First-principles data

Within r2SCAN+rVV10, the (0001) facet of ZrTiTe3 (space group P-31c) is found to have a surface energy per unit area of 0.68 J/m².

Zn3(BO3)2 (space group P-1) was studied in r²SCAN, where its enthalpy of formation equals -2.08 eV atom⁻¹.

Within HSE06, the neutral Va(O) defect in Ba2CaTeO6 (space group Fm-3m) (oxygen chemical potential at its upper limit) is found to have a ΔE_f of 3.77 eV.

NiGa7Mo8O32 (space group Fmm2) was studied in r2SCAN+U, where its volume equals 10.6 Å³/atom.

The (10-10) surface of NiAs-type TiAs (space group P63/mmc) was studied in r²SCAN, where its E_vac − E_F equals 4.69 eV.

The (001) facet of NiHf2N2 (space group I4/mmm) was studied in r²SCAN (remark: on (001), next to Hf and N), where its kinetic barrier to dissociation of surface-bound H2 with the r2SCAN meta-GGA equals 0.84 eV, its r2SCAN H2(g) dissociative chemisorption barrier equals 0.752 eV, its r2SCAN energy of H2 fragments coadsorbed on neighboring sites equals 0.71 eV and its r2SCAN transition-state energy for H2 dissociation equals 0.75 eV.

Ga7Ti8RuF48 (space group P-1) was studied in HSE06, where its net spin moment equals 0.11 μB/atom.

The (101) facet of Ba2Ti5O9 (space group P4/mmm) was studied in r²SCAN, where its surface energy per unit area equals 1.24 J/m².

Within r²SCAN, Y3Si4 (space group Immm) is found to have a volume of 20.5 Å³/atom.

The Ne(i) defect in Ta3SiC2 (space group P63/mmc) was studied in r²SCAN (remark: with the framework broken), where its interstitial neon binding energy equals -4.79 eV.

Within r2SCAN+rVV10, PdSO3 (space group C2/m) is found to have a net spin moment of 0.00 μB/atom.

cubic LaTiO3 was studied in r²SCAN, where its volume equals 12.2 Å³/atom. Measurements on it find a volume of 12.05 Å³/atom (diffraction).

Within r²SCAN, CaLaCrTiO6 (space group Pc) is found to have a volume of 11.5 Å³/atom.

LaTeCl (space group Pnma) was studied in r2SCAN+rVV10, where its volume equals 28.2 Å³/atom.

Within r2SCAN+rVV10, GaGe2Sb (space group R3m) is found to have a volume of 25.6 Å³/atom.

AgCuCdSiSe4 (space group Pc) was studied in HSE06, where its calculated energy band gap equals 1.46 eV.

Within r²SCAN, SrAl12 (space group I4/mmm) is found to have an oxygen adsorption energy calculated with the r²SCAN functional of -2.011 eV.

CaGeF6 (space group R-3) was studied in HSE06, where its calculated minimum direct energy gap equals 9.12 eV and its calculated band gap in the presence of spin-orbit coupling equals 9.01 eV.

TiTaN (space group P3m1) was studied in r²SCAN, where its net spin moment equals 0.00 μB/atom.

Within DD-r2SCANH with spin-orbit coupling, Ba6Al2O8(O2) (space group I4/m) is found to have a calculated energy band gap of 4.94 eV.

Within PBEsol+U+V (U and V by linear response), CaCu2O4 (space group I41/a) (element: Cu) is found to have a PBEsol+U+V max. site moment of 0.00 μB.

Within r²SCAN, the (10-10) surface of Co2Al (space group P-3m1) is found to have an E_vac − E_F of 4.40 eV.

CaAl2As2O7 (space group R32) was studied in r²SCAN, where its volume equals 14.4 Å³/atom.

The (10-10) facet of ThMn3Al2 (space group P6/mmm) was studied in r²SCAN (remark: on the ThMn side of (10−10), nearest to Mn), where its r2SCAN N2(g) dissociative chemisorption barrier equals 0.13 eV.

Na3Ba3Au2 (space group P-62m) was studied in r²SCAN, where its compression modulus equals 18 GPa.

Within r²SCAN, Ti4Ta2Ge5 (space group Ibam) is found to have a density of 8.51 g cm⁻³, an energy relative to competing phases of 46 meV per atom, an E_coh per atom of 5.49 eV atom⁻¹ and a density of states at the Fermi level of 0.52 per eV per atom.

CuGaTeS (space group Cc) was studied in DD-r2SCANH with spin-orbit coupling, where its calculated energy band gap equals 1.52 eV.

Within r2SCAN+rVV10, the (110) facet of SnTe5 (space group P2/m) is found to have a surface energy per unit area of 0.32 J/m².

Within r²SCAN, KInS2 (space group P63/mmc) is found to have a volume of 24.0 Å³/atom. As measured, KInS2 (C2/c) has a volume of 27.91 Å³/atom (diffraction).

Bi2TeO6 (space group Cmce) was studied in DD-RSH-CAM, where its calculated E_g (DD-RSH-CAM) equals 3.82 eV.

Within r2SCAN+rVV10, BaCaGa4O8 (space group Imm2) is found to have an elastic shear modulus of 46 GPa and an E-modulus of 118 GPa.

Sr6YGa(BO3)6 (space group R-3) was studied in r²SCAN, where its volume equals 12.2 Å³/atom.